Computed values

crystal & space group & system & measured & theory & remark & result \\
\hline
K7TaO6 & R3 & - & - & r2SCAN+D3(BJ) & - & mean electronic relative permittivity 3.143; long-wavelength refractive index (mean over directions) 1.773; birefringence (extraordinary less ordinary index) -0.058 \\
RbO2Cl & Cmcm & sheared by +5.4% between the [001] and [100] axes & - & DFT-PBEsol & - & mean electronic relative permittivity 2.604; long-wavelength refractive index (mean over directions) 1.614 \\
ordered AlP0.4As0.6 & C2 & - & - & r2SCAN+D4 & - & mean electronic relative permittivity 7.862; long-wavelength refractive index (mean over directions) 2.804 \\
orthorhombic BaSi2 & - & biaxially strained by +1.6% in the (010) plane, cell otherwise fixed & - & DFT-r2SCAN & doubtful & mean electronic relative permittivity 9.824; long-wavelength refractive index (mean over directions) 3.134 \\
Ag3C3N3TeS2 & Cm & - & - & DFT-PBEsol & doubtful: it relaxed to a cell whose proportions differ from the given one's by over 8% & mean electronic relative permittivity 4.006; long-wavelength refractive index (mean over directions) 2.002 \\
CsSrAs & P4/nmm & - & - & DFT-PBEsol & doubtful & mean electronic relative permittivity 6.374; long-wavelength refractive index (mean over directions) 2.525 \\
CsKAuP & P2_1/m & - & - & DFT-PBEsol & doubtful & mean electronic relative permittivity 7.308; long-wavelength refractive index (mean over directions) 2.703 \\
LaHTe2 & P2_1/m & - & - & DFT-PBEsol & doubtful & mean electronic relative permittivity 8.691; long-wavelength refractive index (mean over directions) 2.948 \\
Al4PAs2Sb & R3m & - & - & DFT-PBEsol & doubtful & mean electronic relative permittivity 9.944; mean lattice thermal conductivity at 300 K 28.49 W/(m K); lattice thermal conductivity across the c axis at 300 K 33.27 W/(m K); lattice thermal conductivity along the c axis at 300 K 18.95 W/(m K); mean lattice thermal conductivity at 300 K with a single isotope of each element 28.77 W/(m K); long-wavelength refractive index (mean over directions) 3.153 \\
Au2ZnSiS4 & Pmn2_1 & - & - & r2SCAN+D4 & - & mean electronic relative permittivity 6.800; long-wavelength refractive index (mean over directions) 2.608 \\
GaAl4Sb5 & I-4m2 & - & - & DFT-PBEsol & doubtful & mean electronic relative permittivity 12.93; long-wavelength refractive index (mean over directions) 3.596 \\
Y4S4TeSe & C2/m & - & - & r2SCAN+D3(BJ) & - & mean electronic relative permittivity 5.926; long-wavelength refractive index (mean over directions) 2.434 \\
Mg3CdSSeTe2 & Cm & 1 GPa & - & r2SCAN+D3(BJ) & - & mean electronic relative permittivity 5.043; long-wavelength refractive index (mean over directions) 2.246 \\
ordered Mg0.5Hg0.5O & C2/c & - & - & DFT-PBEsol & - & mean electronic relative permittivity 5.326; long-wavelength refractive index (mean over directions) 2.308 \\
CuBOSe & Cc & - & - & DFT-PBEsol & doubtful & mean electronic relative permittivity 8.744; long-wavelength refractive index (mean over directions) 2.957 \\
ordered CdSe0.25S0.75 & Amm2 & - & CdSe0.25S0.75 (alloy, P63mc): refractive index 2.32 (film, transmission) & GAM & doubtful & mean electronic relative permittivity 5.664; long-wavelength refractive index (mean over directions) 2.380 \\